[r2SCAN meta-GGA] ordered Mg₀.₇₅Zn₀.₂₅O (space group Pm-3m, No. 221), biaxially strained by -3% in the (001) plane, cell otherwise fixed: computed energy gap = 3.27 eV
[PET-OMAD-S (machine-learned potential)] GaAgTe₂ (space group I-42d, No. 122): volume per atom = 30.0 Å³/atom; vs lab value: volume 29.51 Å³/atom (diffraction)
[DFT (PBE)] CuIrNb₂ (space group Pmm2, No. 25): volume per atom = 15.8 Å³/atom
[DFT (PBE)] CuAu-ordered GaAlN2 (space group P-4m2), +2.4% biaxial strain in the (001) plane (remark: doubtful): harmonic mean of the directional hole effective masses = 0.547 m0
[DFT-LDA] TaZr₂C₂N (space group P-3m1, No. 164): E_f = -1.34 eV atom⁻¹
[DFT (PBEsol)] BAlN₂ (space group R3m, No. 160) (remark: doubtful): harmonic mean of the directional hole effective masses = 0.692 m0
[GW (G0W0 from PBE)] half-Heusler SnPtTi: computed energy gap = 1.06 eV
[DFT-LDA] In (space group I4/mmm, No. 139), +1.5% isotropic strain within the (001) plane: in-plane ρλ product = 7.019 10⁻¹⁶ Ω m², ρλ along the c-axis = 7.549 10⁻¹⁶ Ω m²